Formula & Space group & System & Theory & Remark & Result & measured \\
\hline
CoCuHg$_{2}$ & P4/mmm, tetragonal & - & BLYP & - & near-Fermi-level density of states (DOS, window half-width ≈ 0.2 eV) 1.004 states/eV per atom; Fermi velocity averaged over the Fermi surface 2.944 10⁵ m/s; spin polarisation near the Fermi level -60.75 %; largest atomic spin magnetic moment 1.240 μB & - \\
Ti3ReS8 & P-6m2 & - & PBE+D3(BJ) & - & V/N 18 Å3/atom & - \\
L10 AuCu & P4/mmm, tetragonal & biaxially strained by +0.5% in the (001) plane & EAM (force field) & - & lowest optical phonon frequency at Γ (imaginary shown as negative) 148.8 1/cm & - \\
PdAl$_{2}$Sn$_{2}$ & P-3m1, trigonal & - & PET-OMat-S (machine-learned potential) & - & V/N 22 Å3/atom & - \\
Ag$_{3}$In$_{4}$ & I4/mmm, tetragonal & - & DFT (LDA) & doubtful: it includes the strain energy of another functional's geometry & enthalpy of formation 0.0 eV/atom & - \\
rutile SnO$_{2}$ & P4$_{2}$/mnm, tetragonal & -1% [001] uniaxial strain & PET-OMat-S (machine-learned potential) & - & strain-induced change in total energy 1.132 meV per atom; uniaxial stress (+ tensile, − compressive) -2.904 GPa & - \\
K$_{2}$CaC$_{2}$O$_{6}$ & R-3m, rhombohedral & biaxially strained by -1.5% in the (0001) plane & PBE+D3 & doubtful & reciprocal of the direction-averaged inverse hole effective mass 2.219 m0 & - \\
HfSiC$_{2}$ & Cm, monoclinic & - & HSE03 & doubtful: the k-points may have missed a band edge, or a crossing of bands & computed electronic band gap 1.3 eV & - \\
GeWO$_{5}$ & Pm, monoclinic & at p = 12 GPa & DFT-PBE & - & theoretical density 6.617 g cm⁻³; mean distance to the closest neighbouring atom 1.845 Å; ⟨d$_{NN}$⟩ (Ge site, 5-fold coordination) 1.870 Å & - \\
Eu$_{2}$Cu$_{5}$Si$_{8}$ & P-3m1, trigonal & - & PBE+U & - & cell parameter a 4.087 Å; unit-cell edge length c 17.74 Å & - \\
ZrTiSi$_{2}$ & Pmn2$_{1}$, orthorhombic & biaxially strained by -1.6% in the (001) plane & DFT-PBE & - & near-Fermi-level density of states (DOS, window half-width ≈ 0.2 eV) 0.309 states/eV per atom; strain-induced change in total energy 8.738 meV per atom; half-trace of the in-plane stress tensor (compression negative) -5.299 GPa & - \\
MnTe & Fm-3m, cubic & - & MACE-MPA-0 (machine-learned potential) & not the ground state & bulk modulus 45 GPa & MnTe (P63/mmc): bulk modulus 54 GPa \\
YCo$_{2}$NiO$_{6}$ & Cmcm, orthorhombic & - & PBE+U & - & largest atomic spin magnetic moment 2.720 μB & - \\
CoAgAl$_{2}$ & P4/mmm, tetragonal & at the lattice parameters of CoCuAl$_{2}$ & DFT-PBEsol & doubtful & net spin moment 0.1 μB per atom & - \\
KMn$_{8}$O$_{13}$ & R-3, rhombohedral & - & PBE+U & - & cell parameter a 7.837 Å; unit-cell edge length c 14.37 Å & - \\
HfWN$_{2}$ & P-6m2, hexagonal & biaxially strained by -1.2% in the (0001) plane & DFT-r2SCAN & - & V/N 11 Å3/atom & - \\
CoNiCu & Cm, monoclinic & -3% [010] uniaxial strain & DFT-PBEsol & - & V/N 11 Å3/atom & - \\
Ta$_{2}$W$_{3}$ & C2/m, monoclinic & - & DFT-PBE & - & computed electronic band gap 0.0 eV & - \\
IrO$_{2}$ & P4$_{2}$/mnm, tetragonal & -1% [001] uniaxial strain & DFT-r2SCAN & - & mean transverse strain ε$_{trans}$ 0.350 % & - \\
ZrTiO$_{4}$ & Cmmm, orthorhombic & biaxially strained by -1.6% in the (100) plane & optB88-vdW & - & V/N 12 Å3/atom & - \\
CaF$_{2}$ & Fm-3m, cubic & biaxially strained by +1.2% in the (001) plane & GW (G0W0@PBE) & - & computed smallest direct gap 10.73 eV & unstrained CaF2 (Fm-3m): smallest direct gap 12.1 eV (far-UV reflectance) \\
TaNbW$_{2}$ & P2/m, monoclinic & - & SCAN & - & near-Fermi-level density of states (DOS, window half-width ≈ 0.4 eV) 0.698 states/eV per atom & - \\
willemite-II Si3N4 & I-43d & - & DFT-r2SCAN & - & V/N 10 Å3/atom & Si3N4 (P63/m): volume 10.40 Å³/atom (295 K, diffraction) \\
B20 CoSi & P2$_{1}$3, cubic & biaxially strained by +1% in the (001) plane & PET-OMAD-S (machine-learned potential) & without LO-TO splitting & highest phonon wavenumber at q = 0 (without LO–TO splitting) 429 1/cm & unstrained CoSi (B20 cubic, P213): highest zone-centre phonon 423.4 cm⁻¹ (single crystal, 40 K, inelastic neutron scattering) \\